compound & space group & case & measured & functional & remark & result \\
\hline
CdNi2O4 & Fd-3m & no spin & - & WC & doubtful & density of states N(E) averaged over approximately EF ± 0.4 eV 0.788 states/eV per atom \\
Li3Sb & Fm-3m & +2.4% biaxial strain in the (111) plane, other dimensions held & Li3Sb (Fm-3m): smallest direct gap 3.1 eV (film, optical) & PBEsol & - & calculated minimum direct energy gap 1.987 eV \\